Calculated properties

| Compound | Symmetry | Case | Theory | Remark | Result | measured |
|---|---|---|---|---|---|---|
| Cd2SSe | R3m | (11-20) surface, 6.3 Å film | DFT-PBEsol | - | surface energy 0.40 J m-2 | - |
| TaNbAsP | Cm | - | DFT-PBE | - | computed HOMO-LUMO gap 0.000 eV | - |
| Ga$_3$Al$_3$As$_5$Sb | P3m1 | germanium substitutional on gallium (GeGa) (site 3 of 3), 11.1% Ge substitution | DFT-PBE | - | lattice constant a 4.121 Å; c-axis length 20.36 Å; average distance from the impurity site to the 4 nearest atoms 2.604 Å; relative change in volume per atom 0.561 % | - |
| Cr3Si-type V$_3$As | - | - | rev-vdW-DF2 | doubtful: it includes the strain energy of another functional's geometry | formation enthalpy -0.43 eV per atom | - |
| PbBr2 | P42/mnm | - | DFT-PBEsol | - | formation enthalpy -1.02 eV per atom | PbBr2 (orthorhombic, Pnma): formation enthalpy -278.7 kJ/mol (298 K) |
| AlAs | - | (110)-cut slab, approximately 14 Å thick, with P on the outermost As sites | DFT-PBE | - | ionization potential (IP) 5.28 eV | - |
| beta-Li$_2$SO$_4$ | - | (100) surface, 8.1 Å slab | DFT-PBEsol | - | ionization potential (IP) 7.21 eV | - |
| GeBi$_2$Te$_4$ | R3m | 2D slab, 1 ML | hybrid DFT (HSE06) | doubtful: the step to a band edge, which was taken from another method's bands, may not hold here | computed band gap E$_g$ 0.64 eV | bulk GeBi2Te4 (trigonal, R-3m): band gap 0.19 eV |
| epsilon-Cu3Sn | Pmmn | Bi substituting for Sn, 25% Bi | DFT (r2SCAN) | - | lattice constant a 4.281 Å; lattice parameter b 5.524 Å; c-axis length 4.908 Å; average distance from the impurity site to the 12 nearest atoms 2.834 Å; relative change in volume per atom 3.136 % | - |
| InGaP$_2$ | R$\bar{3}$m | (11$\bar{2}$0) surface, 7.5 Å slab | DFT (r2SCAN) | - | surface energy 0.49 J m-2 | - |
| rhombohedral BiAlO3 | R3c | neutral Al-on-Bi antisite, 40-atom cell, from the pure elements | SevenNet-0+D3(BJ) (machine-learned potential) | - | E$_{form}$ -2.08 eV | - |
| Be$_2$Si$_2$AsP$_3$ | Pm | - | rSCAN | doubtful: so small a gap may close between the k-points | computed band gap E$_g$ 0.08 eV | - |
| Ti$_4$Al$_3$Si$_4$Ge | C2 | - | DFT (r2SCAN) | - | DOS within ~0.4 eV of E$_F$ 0.592 states/eV per atom; energy relative to the composition-weighted average of TiSiGe and TiAlSi in their Fdd2 forms -12.69 meV/atom | - |
| InSbSe$_3$ | - | neutral selenium vacancy (VSe) (next to 3 Sb) in a sheet, 35-atom supercell, elemental reference states | DFT-PBEsol | - | E$_{form}$ 1.44 eV | - |
| In$_2$Al$_3$As$_5$ | C2 | - | vdW-DF | - | electron effective mass m* 0.05 mₑ | - |
| SnGeSeTe | R3m | (11-20) surface, 6.4 Å film | DFT-PBE | - | electron affinity (EA) 4.17 eV | - |
| GaAl$_2$B$_5$N$_8$ | Pm | - | PET-OMAD-S (machine-learned potential) | - | incompressibility 273 GPa | - |
| TaNbAl$_6$ | C2/m | - | DFT (r2SCAN) | - | DOS within ~0.2 eV of E$_F$ 0.125 states/eV per atom | - |
| D023 ZrAl$_3$ | - | yttrium substitutional on zirconium (YZr), 25% Y substitution | rev-vdW-DF2 | - | DOS within ~0.4 eV of E$_F$ 0.285 states/eV per atom | - |
| B4 MgSe | - | - | DFT-PBEsol | - | formation enthalpy -1.22 eV per atom | MgSe (Fm-3m): formation enthalpy -293 kJ/mol (powder, tabulated experimental enthalpy) |
| Sc3In2N5 | C2/m | Co substituting for In, 1 in 6 | DFT (r2SCAN) | - | substitutional energy 1.09 eV | - |
| FeCo$_2$Pt$_3$ | C2/m | (010) surface, 3.8 Å slab | DFT-PBE | - | total magnetic moment per atom 1.45 Bohr magnetons per atom | - |
| In$_2$Ga$_4$P$_3$Sb$_3$ | Pmm2 | silicon substitutional on gallium (SiGa) (next to 4 Sb), site fraction 1/8 | WC | doubtful: it includes the strain energy of another functional's geometry | substitutional energy 1.06 eV | - |
| Cd2V2O7 | C2/m | (110) surface, 16.6 Å film | vdW-DF | - | ionization potential (IP) 7.17 eV | - |